Computed values

Formula, Space group, System, Functional, Remark, Result, lab value
face-centered cubic silver, -, -, RPBE, -, mean density of states in a window of roughly ±0.4 eV centred on EF 0.286 states/eV per atom, -
Sn2Pb2Si4C5Ge3, Pm, -, MACE-MPA-0 (machine-learned potential), -, transverse acoustic velocity vT in polycrystalline form 2.186 km/s; Debye temperature ΘD from the average sound velocity 280.1 K, -
Hf2Zr2CN3, No. 166, "substitutional boron on the nitrogen site (B_N) (next to 3 Hf and 3 Zr), site fraction 1/12", PBE, -, mean density of states in a window of roughly ±0.4 eV centred on EF 0.283 states/eV per atom, -
Cs4Te5Se, No. 8, -, PW91, doubtful: it includes the strain energy of another functional's geometry, "E_mix (ref. Cs2Te3 and Cs2Se3, both Cc) 19.84 meV/atom", -
In2Ga3As4Sb, Cm, "(010) surface, 6.3 Å film", PBEsol, -, E_surf 0.61 J/m², -
BaCl2 (barium chloride), No. 189, "(10-10) surface plane, d_slab = 20.8 Å", PBEsol, -, calculated electronic band gap 4.49 eV, -
Ru5Rh, C2/m, "(100) surface, 19.6 Å film", PBEsol, -, average nearest-neighbor distance ⟨dNN⟩ 2.612 angstrom; separation of the film's two opposite outermost atomic planes 17.33 angstrom; minimum interatomic distance 2.567 angstrom, -
greenockite (cadmium sulfide), -, "(10-10) surface plane, d_slab = 7.1 Å", PBEsol, -, average nearest-neighbor distance ⟨dNN⟩ 2.447 angstrom; separation of the film's two opposite outermost atomic planes 5.256 angstrom; minimum interatomic distance 2.409 angstrom, -
L10 PdZn(101) surface, No. 123, d_slab = 8.9 Å, LDA, -, electron work function 5.02 eV, -
CuPt-ordered In2SbAs, R3m, "(11-20) surface, 9.1 Å film", PBE+D3(BJ), -, valence band maximum below the vacuum level 4.73 eV, -
orthorhombic lanthanum indate(001) surface, -, d_slab = 8.7 Å, PBE, -, valence band maximum below the vacuum level 5.46 eV, -
W2MoGeSi5, No. 8, -, PBE, -, calculated electronic band gap 0.00 eV, -
AlBN2(11-20) surface, No. 160, d_slab = 7.1 Å, r2SCAN, -, EA 2.42 eV, -
TiSnS4, No. 164, "substitutional bromine on the sulfur site (Br_S) (next to 3 Ti), -1.2% biaxial strain in the (0001) plane, 1/16 doping", PBE+D3(BJ), -, ΔE_sub -0.37 eV, -
ScGeSbTe4, No. 160, "sheet, 1L nanosheet", rev-vdW-DF2, doubtful, valence band maximum below the vacuum level 5.07 eV, -
Sr4BiSb, No. 107, -, PBEsol, -, atomic volume 37.1 Å3/atom, -
Sn2Si3Ge5, No. 5, -, r2SCAN, -, length of lattice vector a 12.85 angstrom; b 5.770 angstrom; c-axis lattice parameter 9.087 angstrom; conventional unit cell angle β 134.7 degrees, -
InAlO3, No. 12, -, AM05, -, atomic volume 11.0 Å3/atom, -
CdSe, Fm-3m, -, PBEsol, -, atomic volume 22.3 Å3/atom, CdSe (P63mc): volume = 28.05 Å³/atom (diffraction)
AlN (aluminum nitride), -, "(0001) film, thickness ≈ 15 Å, Sc substituted for the outermost Al", PBE, -, EA 1.37 eV, -
SnSi2Ge3, No. 156, "neutral vacancy on the silicon sublattice (V_Si) (site 2 of 2), supercell size: 24 atoms, reference: pure elements", PET-OMat-S (machine-learned potential), -, formation energy 2.12 eV, -
GeSi2N4, No. 6, "neutral vacancy on the nitrogen sublattice (V_N) (site 1 of 8), supercell size: 28 atoms, reference: pure elements", PET-OMat-S (machine-learned potential), -, formation energy 3.62 eV, -
AlRe3, No. 225, -, PBE, -, calculated electronic band gap 0.00 eV, -
Ta3WC4, No. 221, -, PET-OMAD-S (machine-learned potential), -, isotropic shear modulus μ (Hill approximation) 150.3 GPa; Young's modulus (Voigt–Reuss–Hill average) 390.0 GPa; largest normal-mode wavenumber at the simulation cell's Brillouin-zone center 634.6 cm^-1, -
TiMoSi2, -, "(100) film, approximately 8 Å thick, indexed in the ordered unit cell, with Hf on the outermost Ti sites", r2SCAN, -, electron work function 4.00 eV, -
Hf4ZrS10, No. 12, "sheet, N = 2 layers", LDA, -, EA 5.46 eV, -
AuCuAl2(001) surface, No. 11, d_slab = 18.9 Å, PBEsol, -, E_surf 1.60 J/m², -
MgZnO2, No. 156, -, PBEsol, -, atomic volume 11.9 Å3/atom, -
HfZr2TiNbN5, Imm2, -, PBEsol, -, "mean density of states in a window of roughly ±0.4 eV centred on EF 0.379 states/eV per atom; E_mix (ref. HfTi3NbN5 and HfZr3NbN5, both Imm2) 15.66 meV/atom", -
Mo2S3Se, No. 156, "substitutional chlorine on the sulfur site (Cl_S) (site 3 of 3), site fraction 1/12", PBE+D3(BJ), -, ΔE_sub 1.23 eV, -
Cu4TiS4, I-42m, "(001) surface, 10.5 Å film", PBEsol, -, EA 4.77 eV, -
Sc3AlN4, No. 221, "substitutional silicon on the nitrogen site (Si_N) (next to 6 Sc), site fraction 1/16", AM05, doubtful: it includes the strain energy of another functional's geometry, ΔE_sub 7.98 eV, -